{"formula": "Rb3SO4F", "sg": "P-43m", "xc": "r²SCAN", "V/N [Å³/atom]": 19.8}
{"formula": "Heusler TaCo2Al", "xc": "r²SCAN", "V/N [Å³/atom]": 13.0}
{"formula": "ordered VS1.5Te0.5", "sg": "P3m1", "xc": "rVV10", "V/N [Å³/atom]": 20.2}
{"formula": "TaNi6Sn", "sg": "P4/mmm", "xc": "HSE06", "V/N [Å³/atom]": 12.2}
{"formula": "In3Ga4Sb7", "sg": "R3m", "xc": "r²SCAN", "V/N [Å³/atom]": 31.6}
{"formula": "Y3IrZn2", "sg": "P4/mmm", "xc": "HSE06", "V/N [Å³/atom]": 22.0}
{"formula": "AlB2-type ScB2", "case": "-1.6% equibiaxial strain in (0001)", "xc": "PBEsol", "V/N [Å³/atom]": 9.6, "expt.": "unstrained ScB2 (P6/mmm): volume 10.08 Å³/atom (diffraction)"}
{"formula": "Tl2H2I3Br", "sg": "Fmm2", "case": "+0.5% equibiaxial strain in (001)", "xc": "PBEsol", "V/N [Å³/atom]": 30.8}